Simulation summary

Na4PNF2 (P3m1), at 9 GPa
functional: SevenNet-l3i5 (machine-learned potential)
volume: 13.3 Å³ per atom

NaMgSb (P4/nmm)
functional: MACE-MPA-0 (machine-learned potential)
volume: 27.7 Å³ per atom
experiment: volume = 27.57 Å³/atom (diffraction)

GeCSn₆ (Cm)
functional: PBEsol
volume: 27.6 Å³ per atom

Cd₂Zn₈S₈TeSe (Pm), uniaxial [100] strain of +0.75%
functional: Stillinger-Weber (force field)
volume: 22.0 Å³ per atom

Cs₂SnGeI₆ (P4/m), uniaxial [001] strain of -3%
functional: SevenNet-l3i5 (machine-learned potential)
volume: 45.4 Å³ per atom

BST50 (P4mm), biaxially strained by -2% in the (110) plane
functional: PET-OMAD-S (machine-learned potential)
volume: 11.9 Å³ per atom

wurtzite BP (P63mc), at 7.5 GPa
functional: PET-MAD-S 1.6 (machine-learned potential)
volume: 11.2 Å³ per atom
experiment: BP (F-43m) at ambient pressure: volume = 11.68 Å³/atom (diffraction)

Al3P2As (P3m1), +2.4% biaxial strain in the (0001) plane
functional: SCAN
volume: 22.0 Å³ per atom

TiRuO3 (R3c), at 10 GPa
functional: PBEsol
volume: 9.6 Å³ per atom

B₃P₂As (I4̄m2), uniaxial [100] strain of +1%
functional: r²SCAN+D3(BJ)
volume: 12.3 Å³ per atom

AgCu₃O₂ (Cmce)
functional: LDA
volume: 13.2 Å³ per atom

GaSb₃N₄ (P4̄3m)
functional: PBEsol
volume: 16.4 Å³ per atom

CoCuInSb (Pmn2₁)
functional: PBE
volume: 18.1 Å³ per atom

Ba2ZrSnO6 (Fm-3m)
functional: optB88-vdW
volume: 14.9 Å³ per atom

strontium (Fm3̄m)
functional: PET-OMat-S (machine-learned potential)
volume: 54.9 Å³ per atom
experiment: volume = 56.32 Å³/atom (diffraction)

HfSnSi2O8 (I-4m2), -2% biaxial strain in the (110) plane
functional: SevenNet-l3i5 (machine-learned potential)
volume: 10.8 Å³ per atom